Simulation summary

| Crystal | Space group | System | Functional | Remark | Result | expt. |
|---|---|---|---|---|---|---|
| MgSiO3 post-perovskite | - | - | rigid-ion Morse (force field) | - | volume per atom 8.7 Å³/atom | MgSiO3 (Pbca): volume = 10.42 Å³/atom (diffraction) |
| SnMn2F6 (11-20) surface | P-31m, no. 162 | 8.3 Å thick | DFT-PBEsol | - | calculated energy band gap 1.96 eV | - |
| Zn2AlNO2 | Cmc21 | - | WC | - | conduction-band effective mass 0.24 m_e | - |
| PbHfSr2O6 | P2_1/c, no. 14 | - | DFT-PBEsol | - | softest optical mode frequency at q = 0 (negative if unstable) 76.13 1/cm | - |
| Bi5Sn2Ba4 | P-1, no. 2 | neutral Sn monovacancy, 33-atom simulation cell, with respect to the elemental phases | DFT-PBEsol | - | E_form 0.68 eV | - |
| AgIr2Mg6 | P-3m1, no. 164 | Mg-site Al (next to 4 Ir and 10 Mg), on 1 of 24 sublattice sites | PET-OMAD-S (machine-learned potential) | - | substitution energy E_sub -0.32 eV | - |
| WCaO4 | P2/c, no. 13 | neutral W monovacancy, 24-atom simulation cell, with respect to the elemental phases | DFT-PBEsol | - | E_form 12.31 eV | - |
| Zn2Ca3Sr4 (010) surface | C2/m, no. 12 | 6.3 Å thick | HSEsol | - | workfunction 2.79 eV | - |
| MnAu6CdAg | Cm | - | hybrid DFT (HSE06) | - | volume per atom 17.7 Å³/atom | - |
| Ba2LaRh | P4/nmm | (100) surface, 8.2 Å film | r²SCAN+rVV10 | - | calculated energy band gap 0.00 eV | - |
| Co4Ca2Ge3P | P4mm, no. 99 | - | rVV10 | doubtful: it includes the strain energy of another functional's geometry | E_f -0.51 eV atom⁻¹ | - |
| SnHf2Pb3O9 | P3m1, no. 156 | O-site P (site 2 of 3), on 1 of 18 sublattice sites | LAK | doubtful | net magnetic moment of the simulation cell (spin only) 0.500 Bohr magnetons; largest local magnetic moment (spin contribution) 0.156 Bohr magnetons | - |
| MoO3-II | P2_1/m, no. 11 | Mo-site Pt, x_Pt = 25% | r²SCAN+rVV10 | - | lattice constant a 3.791 Å; b lattice parameter 3.772 Å; unit-cell edge length c 7.027 Å; average of the 4 shortest interatomic distances from the doping site 1.917 Å; per-atom volume change ΔV/V_0 -1.723 % | - |
| GaIn2Sc2N5 (100) surface | C2/m, no. 12 | 9.2 Å thick | r²SCAN+SOC | - | workfunction 5.23 eV | - |
| GaVHf (100) surface | P4/nmm, no. 129 | 5.5 Å thick | DFT-PBEsol | - | density of states within about 0.2 eV of the Fermi energy 1.188 states/eV per atom | - |
| MnGaGe | P4/nmm | Cd substituting for Ge, 1 in 8 | SOGGA11 | doubtful: it includes the strain energy of another functional's geometry | substitution energy E_sub 0.99 eV | - |
| Zn2Pt3V (101) surface | P4/mmm, no. 123 | 10.7 Å thick | DFT (r2SCAN) | - | workfunction 4.79 eV | - |
| SrMg2Zn2 | I4/mmm | (100) surface, 6.6 Å film | PET-MAD-S 1.6 (machine-learned potential) | - | surface energy σ 0.81 J m⁻² | - |
| W2S3Se | Pc | sheet, 1 layer | rVV10 | doubtful | VBM depth below vacuum 5.46 eV | - |
| Rh3Ta | R-3m, no. 166 | - | PBEsol+SOC | - | density of states within about 0.4 eV of the Fermi energy 0.606 states/eV per atom | - |
| PtCo | - | slab cut parallel to the (001) plane, approximately 7 Å thick, with Rh on the outermost Pt sites | hybrid DFT (HSE06) | - | calculated energy band gap 0.00 eV | - |
| BaCaIrGa | R3m | neutral Ca-on-Ba antisite, 28-atom cell | DFT-PBEsol | - | density of states within about 0.4 eV of the Fermi energy 0.786 states/eV per atom | - |
| Y4SiAs2Se (100) surface | I-4m2, no. 119 | 14.3 Å thick | DFT (LDA) | doubtful | workfunction 4.11 eV | - |
| AlInNi2Pd2Ti2 | P-4m2, no. 115 | - | DFT-PBEsol | - | density of states within about 0.4 eV of the Fermi energy 0.769 states/eV per atom | - |
| La2W2O9 | P-1 | Lu substituting for W (6-fold site), 1 in 4 | DD-r²SCANH | - | calculated energy of the lowest unoccupied state relative to the highest occupied state 3.047 eV; net magnetic moment of the simulation cell (spin only) 3 Bohr magnetons; largest local magnetic moment (spin contribution) 0.870 Bohr magnetons | - |
| GaAl3In3P2As5 | Cm, no. 8 | - | MACE-MPA-0 (machine-learned potential) | - | E_f -0.36 eV atom⁻¹ | - |
| NiAs-type AlP | - | neutral Al monovacancy, 72 atoms/cell | HSE12s | - | density of states within about 0.4 eV of the Fermi energy 0.211 states/eV per atom | - |
| CaF2 | Fm-3m, no. 225 | Ca-site K, x_K = 12.5% | hybrid DFT (HSE06) | doubtful: the cells may be in different spin or electronic states, so their differences needn't come from the stated change | calculated largest E_g near the Fermi energy 9.315 eV | undoped CaF2 (Fm-3m): band gap = 12.2 eV |
| HgTeSe2 | - | As substituting for Se in a sheet, 1 in 24 | HLE17 | - | net magnetic moment of the simulation cell (spin only) 1 Bohr magnetons; largest local magnetic moment (spin contribution) 0.117 Bohr magnetons | - |
| NiO2F (110) surface | C222_1, no. 20 | 11.9 Å thick | hybrid DFT (HSE06) | doubtful | CBM depth below vacuum 5.68 eV | - |
| Zn4Ni4Co4Ti3Zr | I222, no. 23 | - | SevenNet-0 (machine-learned potential) | doubtful: it relaxed to a cell whose proportions differ from the given one's by over 8% | E_f -0.39 eV atom⁻¹ | - |
| TiNb2B2 | P4/mbm | (100) surface, 12.2 Å film | DFT (r2SCAN) | - | surface energy σ 3.13 J m⁻² | - |